## Al$_{3}$CuZr$_{3}$Ge$_{2}$ [P$\bar{6}$2m, no. 189], neutral Ge monovacancy (VGe), 27-atom supercell, referenced to the pure elements
SevenNet-0 (machine-learned potential) results
formation energy: 1.5 eV

## AlGa$_{4}$InP$_{6}$ [Pmm2, no. 25], neutral Ga monovacancy (VGa) (site 2 of 4), 24-atom supercell, referenced to the pure elements
PET-OMAD-S (machine-learned potential) results
formation energy: 4.2 eV

## (010) Al$_{3}$NiRh$_{2}$Zr$_{2}$Hf surface [Amm2, no. 38], 18.2 Å thick film
r2SCAN results
work function: 3.7 eV

## germanium dioxide (GeO$_{2}$) [C2/m, no. 12], (001) face, 19.6 Å thick film
SOGGA results
calculated smallest direct gap: 2.635 eV
experiment: bulk GeO2 (rutile, P42/mnm): band gap = 4.6 eV (single crystal, spectroscopic ellipsometry)

## AgMnSe2 [P-3m1], (11-20) surface, 3.8 Å film
PBEsol results
surface energy: 0.3 J/m²

## titanium carbide (TiC) [P6$_{3}$/mmc, no. 194]
r2SCAN results
volume: 11 Å³ per atom
experiment: TiC (Fm-3m): volume = 10.13 Å³/atom (diffraction)

## (110) PtZr$_{2}$Mg surface [P4mm, no. 99], 7.0 Å thick film
HSE06 results
calculated band gap: 0.0 eV

## (100) cotunnite lead chloride surface [Pnma, no. 62], 7.7 Å thick film
HSE06 results
calculated smallest direct gap: 4.545 eV
experiment: bulk PbCl2 (orthorhombic, Pnma): band gap = 4.88 eV (298 K)